Simulation summary

With r2SCAN+rVV10, we obtain for Li3TaSe4(100) surface (space group P-43m) a γ_surf of 0.27 J m⁻².
Calculations on Hf6Pt7Ge3As4 (space group R3) with GGA-PBEsol yield a ΔHf of -0.84 eV/atom.
Calculations on ZrAl4C4 (space group P-3m1) (start: HSE06) with GW (G0W0 from HSE06) yield a calculated electronic band gap of 0.65 eV.
With r2SCAN+rVV10, we obtain for CaMgBe2Te4 (space group I-4) a shear modulus μ of 11 GPa and an E-modulus of 31 GPa.
Calculations on BaMg2AsN (space group Cmcm) with r²SCAN yield an average volume per atom of 20.9 A^3/atom.
Calculations on Pd5Hg (space group Cm) with LDA yield a calculated electronic band gap of 0.00 eV.
Calculations on CoScS (space group F-43m) with r²SCAN yield an average volume per atom of 14.3 A^3/atom.
With r2SCAN+rVV10, we obtain for NaSbN2 (space group Pna21) a magnetization M of 0.00 μB/atom.
Calculations on IrPd2Al2Pb (space group I4/mmm) with r²SCAN yield a magnetization M of 0.00 μB/atom.
Calculations on Cr2Ti2O7 (space group P-1) with r2SCAN+U, with HSE06's ε∞ yield a total (electronic + ionic) dielectric constant of 18.7.
With r²SCAN, we obtain for CsAg2I3 (space group Cmcm) a ΔHf of -0.79 eV/atom.
Calculations on La12Cu11AuO36 (space group P-1) with r²SCAN yield a ΔHf of -2.23 eV/atom.
With r²SCAN, we obtain for CaMgAlPN4(01-11) surface (space group P31) a γ_surf of 2.11 J m⁻².
Calculations on KCuHfSe3 (space group Cmcm) with HSE yield a calculated minimum vertical gap between the valence and conduction bands of 1.18 eV and a calculated E_gap with SO coupling of 1.10 eV. In experiments on KCuHfSe3 (P21/m), the band gap is 1.3 eV (powder, diffuse reflectance).
With r2SCAN+rVV10, we obtain for KSn2Sb2 (space group C2/m) a density ρ of 5.18 g/cm^3, an atomization energy per atom of 2.95 eV/atom and a density of states at the Fermi level of 0.351 per eV per atom.
With r²SCAN, we obtain for the (001) surface of Ba2SrIn2O6 (space group I4/mmm) a γ_surf of 0.66 J m⁻².